rev-vdW-DF2 gives Cd5ZnSe4Te2 in Cm a volume of 31 Å³/atom.
LDA gives Ti2MoAlN2 in Imm2 (under 8 GPa) a volume of 11 Å³/atom.
SevenNet-0 (machine-learned potential) gives FePtNi10 in C2/m (-2.4% strain applied along the [010] axis) a volume of 11 Å³/atom.
Experimentally, unstrained Pt2Si (I4/mmm) has a volume of 15.49 Å³/atom (diffraction). r2SCAN predicts that alpha-Pt2Si (+2% strain applied along the [001] axis) has a volume of 16 Å³/atom.